Calculated properties

Q: What does HSE06 give for MgSiAsP (space group I2_12_12_1)?
A: The theoretical electronic band gap is 1.89 eV.

Task: estimate the HSE06 result for ordered In0.75Ga0.25P (space group P-43m).
Answer: theoretical electronic band gap 1.58 eV
In the lab, In0.75Ga0.25P (P63mc) shows a band gap of 1.6 eV (nanostructure, 10 K, photoluminescence assigned to band-to-band emission).

Q: What does HSE06 give for Mg3Hg2Se5 (space group Imm2)?
A: The theoretical electronic band gap is 1.82 eV.

Q: What does DD-r2SCANH with spin-orbit coupling give for Cs2LiNbS4 (space group Fddd)?
A: The theoretical electronic band gap is 4.44 eV.

Task: estimate the HSE06 result for Ba2YAgO4 (space group P4/mmm).
Answer: theoretical electronic band gap 3.17 eV

Q: What does HSE06 give for SiS2 (space group Fd-3m)?
A: The theoretical electronic band gap is 1.88 eV.

Q: What does r2SCAN+U give for α-VO(SO4) (space group P4/n)?
A: The theoretical electronic band gap is 1.82 eV.

Q: What does evGW0 give for InSnO3 (space group P-31m)?
A: The theoretical electronic band gap is 2.79 eV.

Q: What does HSE06 give for the strontium selenide SrSe3 (space group Aea2)?
A: The theoretical electronic band gap is 1.09 eV.

Task: estimate the HSE06 result for Al4CON2 (space group Pmn2_1).
Answer: theoretical electronic band gap 4.60 eV

Task: estimate the HSE06 result for the potassium copper selenide KCuSe (space group P6_3/mmc).
Answer: theoretical electronic band gap 1.42 eV

Q: What does r2SCAN+rVV10 give for La3Sb2S (space group P-3m1)?
A: The theoretical electronic band gap is 0.00 eV.

Q: What does r2SCAN give for Hf4Fe2In5 (space group Pbam)?
A: The theoretical electronic band gap is 0.00 eV.

Task: estimate the r2SCAN-L result for TaBe2 intermetallic (space group Fd-3m).
Answer: theoretical electronic band gap 0.00 eV

Q: What does HSEsol give for In3AlSb4 (space group P-43m)?
A: The theoretical electronic band gap is 0.90 eV.

Task: estimate the r2SCAN result for Zr4TiN5 (space group R-3m).
Answer: theoretical electronic band gap 0.00 eV